Task: estimate the MACE-MPA-0 (machine-learned potential) result for IrPtCu in P4/nmm.
Answer: elastic stiffness c44 124.0 GPa, Poisson's ratio νH in the Hill approximation 0.304, vL (polycrystal) 4.606 km s⁻¹, shear sound speed (polycrystalline) 2.443 km s⁻¹ and Debye temperature from elastic constants 336.7 K

Q: What does vdW-DF-cx give for RbVBr6 in C2/m (remark: doubtful: the gap is so narrow that the bands may be inverted)?
A: The CBM effective mass is 1.90 m_e.

Q: What does rVV10 give for ordered Zr0.5Ti0.5Se1.5S1.5 in Pm?
A: The directionally averaged hole effective mass (harmonic mean) is 0.503 m_e, the G_Hill is 23.21 GPa, the aggregate Young's modulus Y (VRH) is 58.58 GPa, the maximum phonon frequency at Γ (simulation cell) is 405.4 cm⁻¹, the mixing energy relative to ZrTiS6 and ZrTiSe6 in the Pm structure is 6.023 meV atom⁻¹ and the Poisson's ratio νH in the Hill approximation is 0.262.

Q: What does DFT-r2SCAN give for Li2MgI4 in Cmmm?
A: The theoretical density is 4.171 g/cm^3, the average nearest-neighbour interatomic distance is 2.955 Å, the lattice constant a is 8.553 Å, the lattice constant b is 12.04 Å, the unit cell dimension c is 4.220 Å and the mean Mg-site bond distance (CN = 6) is 2.938 Å.

Q: What does DFT-PBEsol give for TaNbV3 in Cm (P = 3 GPa) (remark: without LO-TO splitting)?
A: The highest phonon wavenumber at q = 0 (without LO–TO splitting) is 234 cm⁻¹.

Q: What does DFT-r2SCAN give for CaZnGa3 in I-4m2?
A: The phonon-induced electrical resistivity parallel to the basal plane at 300 K is 10.56 micro-ohm cm, the c-axis electron-phonon resistivity at 300 K is 29.08 micro-ohm cm, the electron-phonon coupling strength λ is 0.331 and the electron mean free path at 300 K is 15.19 nm.

Task: estimate the DFT-PBEsol result for Cd3In2GaP3Se3 in Cm (P = 1 GPa) (remark: without LO-TO splitting).
Answer: highest phonon wavenumber at q = 0 (without LO–TO splitting) 352 cm⁻¹

Task: estimate the SCAN result for gamma-CuTi-type TiAg (uniaxial [110] strain of +2.4%, laterally clamped).
Answer: DOS within ~0.2 eV of EF 0.384 states/eV per atom, avg. Fermi velocity vF 4.563 10⁵ m/s, E_strain 5.344 meV atom⁻¹ and stress along the uniaxial loading direction (positive for tension) 4.202 GPa

Q: What does r²SCAN+SOC give for HfTaPdSb3 in I212121 (remark: doubtful)?
A: The mixing energy relative to Ta2PdSb3 and Hf2PdSb3 in the P-4m2 structure is 8.884 meV atom⁻¹.

Task: estimate the PET-OMAD-S (machine-learned potential) result for CuAlSnSe4 in I-4 (biaxially strained by -2% in the (001) plane).
Answer: lowest optical-branch frequency at the BZ center (negative for an imaginary mode) 58.82 cm⁻¹

Q: What does DFT-PBEsol give for CdGaSbS in R3m?
A: The average volume per atom is 27 Å3/atom.

Task: estimate the DFT-r2SCAN result for cubic perovskite SrFeO3 (biaxially strained by +1.5% in the (110) plane).
Answer: computed band gap Eg 0.0 eV
As measured, SrFeO3 (Pm-3m) has a band gap of 0.0 eV (film, ellipsometry).

Q: What does DFT-r2SCAN give for AgAlSe2 in P-4m2?
A: The average volume per atom is 25 Å3/atom.
Experimentally, AgAlSe2 (I-42d) has a volume of 23.83 Å³/atom (diffraction).

Q: What does DFT-r2SCAN give for K2HgSnSe4 in I-42m (P = 1 GPa)?
A: The lowest optical-branch frequency at the BZ center (negative for an imaginary mode) is 36.44 cm⁻¹, the ε∞ (isotropic average) is 5.956, the direction-averaged n(0) is 2.441 and the ne − no is 0.480.

Task: estimate the DFT-r2SCAN result for TiW in Pmm2.
Answer: lattice constant a 5.058 Å, lattice constant b 5.067 Å, unit cell dimension c 5.090 Å, theoretical density 11.80 g/cm^3 and average nearest-neighbour interatomic distance 2.592 Å

Q: What does WC give for ScNi4Zn in F-43m?
A: The DOS within ~0.2 eV of EF is 0.647 states/eV per atom.

Task: estimate the DD-r²SCANH result for alpha-AgGaO2 in R-3m.
Answer: computed band gap Eg 2.5 eV
Experiment gives it a band gap of 2.38 eV (α, delafossite).

Task: estimate the MACE-MPA-0 (machine-learned potential) result for CaPdAl6 in P4/mmm.
Answer: elastic stiffness c44 39.39 GPa, Poisson's ratio νH in the Hill approximation 0.299, vL (polycrystal) 6.067 km s⁻¹, shear sound speed (polycrystalline) 3.249 km s⁻¹ and Debye temperature from elastic constants 401.7 K

Q: What does PET-MAD-S 1.6 (machine-learned potential) give for Ca4Cu3AuGa2 in Cm (biaxially strained by +2% in the (001) plane)?
A: The average volume per atom is 22 Å3/atom.

Q: What does TM give for CdIn2SiO6 in R-3?
A: The average volume per atom is 11 Å3/atom.

Task: estimate the HISS result for ordered Hf0.5Ti0.5Ir2Zn in P4/mmm.
Answer: computed band gap Eg 0.0 eV

Task: estimate the DFT-PBEsol result for In4NSb3 in P3m1.
Answer: DOS within ~0.2 eV of EF 0.218 states/eV per atom

Task: estimate the DFT-PBEsol result for La2RuSe in P4/mmm.
Answer: average volume per atom 26 Å3/atom

Task: estimate the DFT-r2SCAN result for RbMgAs3O6 in R3.
Answer: computed band gap Eg 4.2 eV